Simulation summary

## trigonal Te [P3$_1$21, no. 152]
DFT (PBE) results
V/N: 36 Å3/atom
experiment: volume = 34.00 Å³/atom (diffraction)

## TiO$_2$ [Fd$\bar{3}$m, no. 227], -1.5% biaxial strain in the (001) plane
rigid-ion Morse (force field) results
V/N: 23 Å3/atom
experiment: unstrained TiO2 (P42/mnm): volume = 10.38 Å³/atom (diffraction)

## Pb$_2$ZrSnO$_6$ [P4/mmm, no. 123]
DFT (PBE) results
calculated minimum direct band gap: 2.456 eV

## ordered Mg$_{0.75}$Zn$_{0.25}$O [R$\bar{3}$m, no. 166]
PET-OMAD-S (machine-learned potential) results
V/N: 9 Å3/atom

## Zr$_3$CN [R$\bar{3}$, no. 148]
r2SCAN meta-GGA results
unit cell dimension a: 5.697 Å
unit cell dimension c: 15.97 Å
mass density: 6.651 g cm⁻³
mean nearest-neighbour distance: 2.289 Å
minimum first-shell coordination distance d$_{min}$ of N: 2.288 Å
longest N–neighbour distance in the first coordination sphere: 2.325 Å

## Mn2PCl [P3m1], spins alternating (11-20) planes
DFT (PBEsol) results
V/N: 14 Å3/atom

## ZrTe$_2$ [P$\bar{3}$m1, no. 164]
DFT-LDA results
lowest optical phonon frequency at Γ (imaginary shown as negative): 103.8 cm⁻¹

## MgBe$_2$P$_2$ [P$\bar{3}$m1, no. 164]
DFT (PBE) results
low-frequency dielectric constant: 18

## Ni$_4$MnGe$_3$ [I4/mmm, no. 139]
DFT (PBEsol) results
remark: doubtful
mean density of states in a window of roughly ±0.2 eV centred on E$_F$: 1.197 states/eV per atom

## Cu$_4$O$_2$SeS [P2, no. 3], -2.25% biaxial strain in the (001) plane
DFT (PBEsol) results
remark: doubtful
longest S–neighbour distance in the first coordination sphere: 2.275 Å
strain perpendicular to the (001) plane: 1.929 %

## Cs$_2$AgInBr$_6$ [P4/mmm, no. 123], on the lattice of Cs2AgBiBr6
DFT (PBEsol) results
mean nearest-neighbour distance: 2.949 Å
mean distance d$_{avg}$ of the 6 nearest atoms from the In site: 2.750 Å

## CsCl-type TiNi, at 9 GPa
TPSS results
mean density of states in a window of roughly ±0.2 eV centred on E$_F$: 1.320 states/eV per atom
⟨v$_F$⟩: 3.590 10⁵ m/s

## VWS2Se2 [P-6m2]
DFT (PBE) results
net spin moment: 0.1 μB per atom

## GaSbTe$_3$ [Cc, no. 9]
DFT (PBE) results
mass density: 5.295 g cm⁻³
mean nearest-neighbour distance: 2.706 Å
unit cell dimension a: 11.97 Å
length of lattice vector b: 8.001 Å
unit cell dimension c: 7.842 Å
lattice parameter β (conventional cell): 106.4 °

## CuGaCd [Pmmm], -2.25% biaxial strain in the (001) plane
DFT (PBEsol) results
mean density of states in a window of roughly ±0.2 eV centred on E$_F$: 0.301 states/eV per atom
⟨v$_F$⟩: 10.60 10⁵ m/s

## KSrCO3F [P-6m2]
PBE0@PBE results
calculated minimum direct band gap: 6.618 eV
experiment: optical gap = 6.36 eV (single crystal, UV transmission cut-off wavelength)

## ordered SnS$_{0.5}$Se$_{0.5}$ [Pmn2$_1$, no. 31], +2% biaxial strain in the (010) plane
optB88-vdW results
calculated minimum direct band gap: 1.048 eV

## ScBi [Fm-3m], at 16 GPa
DFT (PBEsol) results
mean density of states in a window of roughly ±0.2 eV centred on E$_F$: 0.188 states/eV per atom
⟨v$_F$⟩: 7.474 10⁵ m/s

## Fe$_3$PbSn [R$\bar{3}$m, no. 166]
DFT (PBE) results
E$_f$: 0.1 eV/atom

## wurtzite-derived ZnSiN$_2$, -1.5% uniaxial strain along [100]
DFT (PBE) results
calculated minimum direct band gap: 3.802 eV

## Sn [P4/nmm, no. 129], -2% uniaxial strain along [001]
LAK results
calculated band gap E$_g$: 0.0 eV
experiment: unstrained Sn (Fd-3m): band gap = 0 eV (at an unstated temperature)

## 3R β-In$_2$Se$_3$
PBE+D3(BJ) results
mass density: 6.246 g cm⁻³
mean nearest-neighbour distance: 2.720 Å
unit cell dimension a: 3.976 Å
unit cell dimension c: 27.18 Å
mean distance d$_{avg}$ of the 6 nearest atoms from the In site: 2.804 Å
experiment: a = 4.025, c = 28.762 Å (α (rhombohedral, R)); In2Se3 (hexagonal): density = 5.8 g/cm³ (298 K)

## GeSiO4 [P321], at 9 GPa
DFT (PBEsol) results
electron effective mass: 0.52 m_e

## Ga$_3$PAsSb [Imm2, no. 44]
revPBE+D3(BJ) results
remark: without LO-TO splitting
highest Γ-point phonon frequency: 344 cm⁻¹